## ordered MgSn0.5Ge0.5N2 (#82)
r2SCAN results
volume: 12.8 A^3/atom

## La2MgC4 (#127)
r2SCAN results
volume: 15.5 A^3/atom

## Bi2MgB4O10 (P21/c)
HSE06 results
volume: 9.6 A^3/atom

## Si4C3 (#199)
r2SCANh results
volume: 11.8 A^3/atom

## TiO (P-6m2)
r2SCAN+U results
volume: 9.7 A^3/atom
measured: TiO (Fm-3m): volume 9.11 Å³/atom (diffraction)

## scheelite CaWO4
HSE06 results
volume: 13.2 A^3/atom
measured: volume 13.03 Å³/atom (diffraction)

## YZr2N3 (#139)
r2SCAN results
volume: 12.8 A^3/atom

## AuAlO2 (#166)
HSE06 results
volume: 11.1 A^3/atom

## Nd14Cu2P6S7 (#166)
r2SCAN results
volume: 24.3 A^3/atom

## LaAlO3 (#74)
r2SCAN results
volume: 10.9 A^3/atom
measured: LaAlO3 (Pm-3m): volume 11.08 Å³/atom (diffraction)

## BiGaO2 (#119)
r2SCAN results
volume: 16.8 A^3/atom

## Mn6Sc2S9 (#162)
r2SCAN results
volume: 18.5 A^3/atom

## CaV2O6 (#12)
r2SCAN+U results
volume: 14.2 A^3/atom

## Cu2Ta3NbO11 (#9)
r2SCAN results
volume: 12.3 A^3/atom

## CdAl2S4 (#7)
r2SCAN results
volume: 22.8 A^3/atom
measured: CdAl2S4 (I-4): volume 22.82 Å³/atom (diffraction)

## RuBe2 (#189)
r2SCAN results
volume: 9.5 A^3/atom

## BeCN2 (#9)
rev-vdW-DF2 results
volume: 9.1 A^3/atom

## Sc3C4 (#63)
r2SCAN results
volume: 12.1 A^3/atom

## Hf5IrBi2 (#140)
r2SCAN results
volume: 21.7 A^3/atom

## Ti3In (#139)
r2SCAN results
volume: 18.2 A^3/atom

## ordered Mg0.5Zn0.5S (#31)
HSE06 results
volume: 21.3 A^3/atom

## Sc7Ti4N12 (#2)
r2SCAN results
volume: 11.0 A^3/atom

## AgRuO4 (#88)
r2SCAN results
volume: 12.9 A^3/atom

## Pd6PH2 (#63)
r2SCAN results
volume: 12.1 A^3/atom

## CdMn3In8O16 (#115)
r2SCAN+U results
volume: 13.4 A^3/atom

## 4H-AlN (#186)
r2SCAN+rVV10 results
volume: 10.4 A^3/atom

## AgGaSi2As4 (#7)
r2SCAN results
volume: 22.3 A^3/atom

## V2Si4O11 (#1)
r2SCAN+U results
volume: 13.0 A^3/atom

## NaMgPdAgSb2 (R3m)
r2SCAN+rVV10 results
volume: 22.2 A^3/atom

## LiCuS2 (#58)
r2SCAN results
volume: 16.6 A^3/atom

## MgMnPd (#123)
r2SCAN results
volume: 16.3 A^3/atom

## K3As4OBr2Cl4F7 (P1)
HSEsol results
volume: 24.9 A^3/atom